Within RPBE, a 2D sheet of monoclinic SnTiS4 in P2/m (layer count 1) (remark: doubtful: it includes the strain energy of another functional's geometry) is found to have a formation energy of -0.8 eV/atom. Within r2SCAN+SOC, the (11-20) surface of PbSiGe2 in P3m1 (4.2 Å film) (remark: doubtful: it includes the strain energy of another functional's geometry) is found to have a surface energy of 0.7 J/m2. monoclinic ordered Al0.5Ga1.5O3 in Cm was studied in PET-OMAD-S (machine-learned potential), where its energy of mixing from Ga2O3 and Al2O3 in the C2/m structure equals -3.768 meV/atom. Within rVV10, a Bi substitutional on Ge (Bi_Ge) (site 1 of 2) in trigonal Ge2SbAuTe5 in P3m1 (site fraction 1/8) is found to have a lattice constant a of 4.313 Å, a lattice constant c of 16.68 Å, a mean distance from the doped site to its 6 nearest neighbours of 3.159 Å and a change in volume per atom of 2.366 %. Within HSE06@PBE, a 2D sheet of α-GeSe in Pnma (layer count 1) is found to have a calculated smallest direct gap of 1.604 eV. Experiment gives GeSe (Pnma) a smallest direct gap of 1.52 eV (nanostructure, 4 layers, diffuse reflectance). An In substitutional on Ga (In_Ga) in rhombohedral ordered Ga0.25Al0.75Sb in R3m (site fraction 1/4) was studied in PBE, where its substitution energy equals 0.2 eV. Within r2SCAN, a neutral Nb vacancy in NbSi2 in P3212 (27-atom cell, Nb-rich) is found to have a formation energy of 4.2 eV. Within LDA, a neutral vacant S site (Va_S) (site 1 of 2) in monoclinic Cd5S2SeTe2 in Cm (supercell size: 30 atoms, reference: pure elements) is found to have a formation energy of 3.3 eV. Within HSE06@PBE, the (10-10) facet of hexagonal Cd3Se2Te in P6_3mc (t_film = 7.6 Å) is found to have a calculated band gap of 1.8 eV. S substituting for B in BC2N in Pmm2 (1 in 8) was studied in PBEsol, where its net spin moment of the cell equals 1 μB and its largest spin moment on one atom equals 0.244 μB. Within PBE+D3(BJ), a neutral S-on-Mo antisite in TaWMo2S8 in P-6m2 (36-atom cell) is found to have a density of states within about 0.4 eV of the Fermi level of 0.283 states/eV per atom. Within r2SCAN, a neutral vacant Br site (Va_Br) in wurtzite LiBr (36-atom host supercell, Li-rich regime) is found to have a formation energy of 1.0 eV. Within vdW-DF, Be6ZnCdO8 in Imm2 is found to have an electron effective mass of 0.44 m_e. Within rVV10, a 2D sheet of molysite (FeCl3) in R-3 (2 layers thick) (remark: not the ground state) is found to have an ionization potential of 7.3 eV. The (100) facet of orthorhombic Si3Ge2Sn in Imm2 (film thickness: 4.0 Å, termination: H) was studied in PBEsol, where its surface energy relative to the bulk and H2 molecules equals 0.243 J/m². Within PBEsol+D3(BJ), the (11-20) facet of rhombohedral ordered MgS0.5Se0.5 in R3m (t_film = 4.1 Å) is found to have an electron affinity of 3.1 eV. monoclinic ZnMg5O6 in P2/m was studied in PBE, where its lattice constant a equals 5.219 Å, its lattice constant b equals 3.016 Å and its lattice constant c equals 7.381 Å. A Ta substitutional on W (Ta_W) (site 4 of 4) in trigonal ordered WS1.25Te0.75 in P3m1 (site fraction 1/12) was studied in PET-OMat-S+D3(BJ) (machine-learned potential), where its substitution energy equals -1.1 eV. Within BLYP, the (001) facet of α-ZrSi in Pnma (t_film = 5.3 Å) (remark: doubtful: it includes the strain energy of another functional's geometry) is found to have a surface energy of 1.8 J/m2. Within PBE+D3, orthorhombic AgNaK4Cl6 in Cmmm (remark: doubtful: it includes the strain energy of another functional's geometry) is found to have a formation energy of -1.8 eV/atom. Within LDA, a neutral vacant Zn site (Va_Zn) in zinc blende ZnS in F-43m (cell size N_atoms = 32) is found to have a mean outward shift of the defect site's first shell of neighbours of -0.107 Å and a largest shift of a host atom of 0.107 Å. Within LDA, a Ni substitutional on Ti (Ni_Ti) in cubic TiSrO3 (site fraction 1/8) is found to have a lattice constant a of 3.833 Å, a mean distance from the doped site to its 6 nearest neighbours of 1.870 Å and a change in volume per atom of -1.700 %. The (11-20) surface of CaMgSi in P-6m2 (6.9 Å film) was studied in vdW-DF-C09, where its density of states within about 0.2 eV of the Fermi level equals 0.681 states/eV per atom. Within LDA, the (010) facet of orthorhombic ordered Ge0.5Sn0.5O2 in Cmmm (t_film = 13.3 Å) is found to have an electron affinity of 7.0 eV.